Simulation summary

Ni$_4$Cd$_3$Si$_3$ (nickel cadmium silicide) (Pm) (biaxially strained by +1.6% in the (100) plane) was studied in SevenNet-l3i5 (machine-learned potential), where its volume per atom equals 15.3 A^3/atom.

Within rigid-ion Morse (force field), GeSi$_3$O$_8$ (Pmmm) is found to have a volume per atom of 8.6 A^3/atom.

Within PET-MAD-S 1.6 (machine-learned potential), WNbGe$_2$Si$_2$ (P4mm) is found to have a volume per atom of 14.7 A^3/atom.

Within PET-OMat-S (machine-learned potential), PdPtNi$_2$Si$_4$ (palladium platinum nickel silicide) (Pm) is found to have a volume per atom of 13.7 A^3/atom.

rock-salt ZnO (Fm-3m) was studied in vdW-DF, where its volume per atom equals 10.5 A^3/atom. As measured, ZnO (P63mc) has a volume of 11.90 Å³/atom (293 K, diffraction).

Within DFT (PBE), the La-Zr-Ga-Pb compound LaZrGa$_2$Pb$_2$ (Amm2) is found to have a volume per atom of 25.8 A^3/atom.

the K-Mg-Bi compound KMgBi (P4/nmm) was studied in DFT-LDA, where its volume per atom equals 31.5 A^3/atom.

TiTaC$_2$ (titanium tantalum carbide) (P2/m) (+1.5% [001] uniaxial strain) was studied in PET-OMAD-S (machine-learned potential), where its volume per atom equals 10.5 A^3/atom.

cadmium telluride (CdTe) was studied in Stillinger-Weber (force field), where its volume per atom equals 34.0 A^3/atom. In experiments on CdTe (F-43m), the volume is 34.01 Å³/atom (diffraction).

Within DFT (PBEsol), ZrC$_{12}$ (zirconium carbide) (Fm$\bar{3}$m) is found to have a volume per atom of 7.0 A^3/atom.

Within MACE-MPA-0 (machine-learned potential), PbSi$_2$C$_3$ (P3m1) is found to have a volume per atom of 13.0 A^3/atom.

Within r2SCAN meta-GGA, Na3As (Fm-3m) (-1.5% uniaxial strain along [110]) is found to have a volume per atom of 22.1 A^3/atom. In the lab, unstrained Na3As (P63/mmc) shows a volume of 25.17 Å³/atom (diffraction).